Simulation summary

formula	space group	system	expt.	functional	remark	result
InAlPAs	P3m1	-4.5% uniaxial strain along [1-100], other dimensions held	-	GFN1-xTB (tight binding)	-	elastic strain energy 9.758 meV per atom; applied uniaxial stress (σ > 0 for tension) -2.539 GPa
tetragonal ZnRh₃	I4/mmm	-	-	hybrid DFT (HSE06)	-	calculated energy gap 0.0 eV
HfTeHBr	Cm	-	-	r²SCAN+D3(BJ)	-	volume per atom 21 Å3/atom
rhombohedral Rb₂Na₂HgP₂	R3̄m	-	-	PET-MAD-S 1.6+D3(BJ) (machine-learned potential)	-	min. optical phonon freq. at Γ (imag. as negative) 37.42 1/cm; lattice thermal conductivity (κ_xx + κ_yy + κ_zz)/3 at 300 K 0.883 W/m-K; lattice thermal conductivity perpendicular to the c axis at 300 K 0.886 W/m-K; lattice thermal conductivity κ_L along c at 300 K 0.878 W/m-K; mean phonon thermal conductivity κ_ph at 300 K, excluding phonon-isotope scattering 0.884 W/m-K
tetragonal WMo₂Al	P4₂/mmc	-	-	PET-OMAD-S (machine-learned potential)	-	volume per atom 15 Å3/atom
orthorhombic TlInS	Cmcm	-	-	r²SCAN+SOC	-	N(E) within ~0.2 eV of E_F 0.155 states/eV per atom
monoclinic CsVS₂	C2/c	-3% uniaxial strain along [010], other dimensions held	-	DFT (PBEsol)	-	N(E) within ~0.2 eV of E_F 0.581 states/eV per atom; electron spin polarization in an energy window around E_F -48.49 %; largest atomic spin magnetic moment 0.333 μ_B; elastic strain energy 2.176 meV per atom; applied uniaxial stress (σ > 0 for tension) -0.830 GPa
tetragonal Y₃Ni₂Ag	P4/mmm	-	-	hybrid DFT (HSE06)	-	enthalpy of formation -0.4 eV/atom
cubic HfIrCo₄	F4̄3m	-	-	DFT (r2SCAN)	-	magnetic moment per atom 1.2 Bohr magnetons per atom
orthorhombic CaSnSb₂O₈	Cmmm	-	-	DFT (PBEsol)	doubtful: it relaxed to a cell whose proportions differ from the given one's by over 8%	min. optical phonon freq. at Γ (imag. as negative) 81.42 1/cm; mean clamped-ion dielectric constant 4.568; orientationally averaged refractive index in the long-wavelength limit 2.137
InGaBAlP4	Pm	-	-	HSE12s	-	calculated energy gap 1.2 eV
trigonal Ge₃SeS₅	P3m1	-	-	r²SCAN+D3(BJ)	-	enthalpy of formation -0.3 eV/atom
monoclinic lutetium pyrogermanate	C2/m	-	-	DFT (r2SCAN)	-	static ε_r 14
Ca6Si2SO	C2/m	-	-	hybrid DFT (HSE06)	-	avg. distance from O to its 6 NNs 2.415 Å; avg. distance from S to its 6 NNs 2.677 Å
orthorhombic Ba₄SbI₄Cl	Immm	-	-	DFT (PBEsol)	-	hole effective mass m_h* harmonically averaged over directions 0.581 m0; arithmetic mean of the Voigt and Reuss shear moduli 9.05 GPa; Young's modulus E in the Hill approximation 23.53 GPa; maximum zone-centre vibrational frequency of the computational cell 126.7 1/cm; ν_VRH 0.300; longitudinal wave speed c_L in a polycrystal 2.624 km/s
tetragonal Ru₄PdSi₅	P4/mmm	-	-	DFT (PBEsol)	without LO-TO splitting	highest optical phonon frequency at Γ 469 1/cm
tetragonal Hf₂CuH₂	I4/mmm	-	-	DFT (PBEsol)	-	bulk modulus K 148 GPa
α-ZrSi	Pnma	-	volume 17.41 Å³/atom (diffraction)	WC	-	volume per atom 17 Å3/atom
tetragonal Ge₅S₄Se	I4/mmm	-	-	r²SCAN+SOC	doubtful: it includes the strain energy of another functional's geometry	enthalpy of formation -0.1 eV/atom
ZrCoZn	Cmcm	+1.6% uniaxial strain along [001], other dimensions held	-	hybrid DFT (HSE06)	-	N(E) within ~0.2 eV of E_F 0.423 states/eV per atom; elastic strain energy 2.668 meV per atom; applied uniaxial stress (σ > 0 for tension) 3.508 GPa
Ga8N5P3	P3m1	-	-	PET-OMat-S (machine-learned potential)	without LO-TO splitting	highest optical phonon frequency at Γ 630 1/cm
tetragonal Mg₂ZnN₂	I4/mmm	at 4 GPa	-	DFT (r2SCAN)	-	lattice thermal conductivity (κ_xx + κ_yy + κ_zz)/3 at 300 K 22.89 W/m-K; lattice thermal conductivity perpendicular to the c axis at 300 K 21.61 W/m-K; lattice thermal conductivity κ_L along c at 300 K 25.45 W/m-K; mean phonon thermal conductivity κ_ph at 300 K, excluding phonon-isotope scattering 24.73 W/m-K
orthorhombic InGa₃NP₂As	Pmm2	+3% biaxial strain in the (001) plane	-	DFT (r2SCAN)	-	calculated minimum direct band gap 0.364 eV
monoclinic Ca₂HfZrSb₃P	Pm	-	-	rev-vdW-DF2	-	N(E) within ~0.4 eV of E_F 0.267 states/eV per atom; energy relative to the composition-weighted average of Ca₂HfZrSb₄ and Ca₂HfZrP₄ in their P2/m forms 35.30 meV per atom
monoclinic Ba₂Ag₂S₂Se	C2/m	-1.5% biaxial strain in the (001) plane	-	DFT (r2SCAN)	-	elastic strain energy 3.801 meV per atom; average in-plane normal stress (+ tensile, − compressive) -1.439 GPa
triclinic RbAlBrCl₅	P1	-	-	DFT (PBEsol)	-	enthalpy of formation -1.4 eV/atom
MgAg2SnSe4	I-42m	+0.5% biaxial strain in the (100) plane	-	hybrid DFT (HSE06)	-	calculated energy gap 1.0 eV
Nb2GeC MAX phase	P63/mmc	on the lattice of Nb2AuC	-	PET-OMat-S (machine-learned potential)	without LO-TO splitting	highest optical phonon frequency at Γ 574 1/cm
trigonal InGa₄AlN₆	P3m1	-	-	PET-MAD-S 1.6 (machine-learned potential)	-	min. optical phonon freq. at Γ (imag. as negative) 64.09 1/cm; lattice thermal conductivity (κ_xx + κ_yy + κ_zz)/3 at 300 K 80.27 W/m-K; lattice thermal conductivity perpendicular to the c axis at 300 K 97.34 W/m-K; lattice thermal conductivity κ_L along c at 300 K 46.13 W/m-K; mean phonon thermal conductivity κ_ph at 300 K, excluding phonon-isotope scattering 87.25 W/m-K
orthorhombic Pb₂SO	Pmc2₁	-	-	DFT-LDA	doubtful: it includes the strain energy of another functional's geometry	enthalpy of formation -0.8 eV/atom
BaSrNi2Si2	Imma	-	-	MACE-MPA-0 (machine-learned potential)	doubtful: it relaxed to a cell whose proportions differ from the given one's by over 8%	transverse wave speed c_T in a polycrystalline solid 1.660 km/s; elastic-constant Debye temperature T_D 186.5 K
Hf2TaNb3N6	R32	-	-	DFT (PBEsol)	-	min. optical phonon freq. at Γ (imag. as negative) 139.4 1/cm